Calculations on intermetallic In<sub>2</sub>NiSn (space group P3m1) (at 2 GPa) with GGA-PBE yield a mean atomic volume of 22.0 A^3/atom.
With PBE+D3(BJ), we obtain for AlB<sub>3</sub>N<sub>4</sub> (space group Pmm2) (at 4 GPa) a mean atomic volume of 9.1 A^3/atom.
With GGA-PBE, we obtain for LiNbO3-type manganese metastannate a mean atomic volume of 12.4 A^3/atom. When MnSnO3 (R-3) is measured, the volume is 12.02 Å³/atom (diffraction).
With GGA-PBEsol, we obtain for MgScGaSnN<sub>4</sub> (space group Pm) a mean atomic volume of 13.3 A^3/atom.
Calculations on wurtzite indium monoantimonide (at 0.5 GPa) with SevenNet-l3i5 (machine-learned potential) yield a mean atomic volume of 36.1 A^3/atom. In experiments on InSb (F-43m) at ambient pressure, the volume is 33.98 Å³/atom (diffraction).
With GGA-PBE, we obtain for β-nickel monoaluminide a mean atomic volume of 12.1 A^3/atom. Experimentally, NiAl (Pm-3m) has a volume of 11.96 Å³/atom (diffraction).
Calculations on the titanium molybdenum nitride TiMoN (space group R3m) with SevenNet-0 (machine-learned potential) yield a mean atomic volume of 11.7 A^3/atom.
Calculations on the lead hafnium titanium oxide Pb<sub>2</sub>HfTiO<sub>6</sub> (space group P4mm) (at 10 GPa) with GGA-PBE yield a mean atomic volume of 12.8 A^3/atom.
With r²SCAN, we obtain for the rubidium palladium silver fluoride Rb<sub>2</sub>PdAgF<sub>6</sub> (space group I4/mmm) a mean atomic volume of 16.4 A^3/atom.
Calculations on Cd<sub>5</sub>S<sub>2</sub>Se<sub>3</sub> (space group I-4m2) with optB86b-vdW yield a mean atomic volume of 27.6 A^3/atom.
With GGA-PBE, we obtain for the aluminum bismuth oxide AlBiO<sub>4</sub> (space group P3<sub>2</sub>21) a mean atomic volume of 16.7 A^3/atom.
With GGA-PBEsol, we obtain for the tungsten molybdenum silicide W<sub>2</sub>MoSi<sub>6</sub> (space group C222) (+1% biaxial strain in the (001) plane) a mean atomic volume of 13.5 A^3/atom.
Calculations on LuSbPNF2 (space group Pm) (+1.6% biaxial strain in the (010) plane) with GGA-PBE yield a mean atomic volume of 18.8 A^3/atom.
Calculations on the potassium lanthanum niobium oxide KLaNb<sub>2</sub>O<sub>6</sub> (space group P4/mmm) (-0.5% biaxial strain in the (100) plane) with MACE-MPA-0 (machine-learned potential) yield a mean atomic volume of 13.4 A^3/atom.
With GGA-PBEsol, we obtain for Co<sub>4</sub>GeSi (space group Pmc2<sub>1</sub>) (no spin) a mean atomic volume of 10.7 A^3/atom.
With MACE-MPA-0 (machine-learned potential), we obtain for the nickel tin phosphide NiSn<sub>3</sub>P<sub>4</sub> (space group I-42m) a mean atomic volume of 22.9 A^3/atom.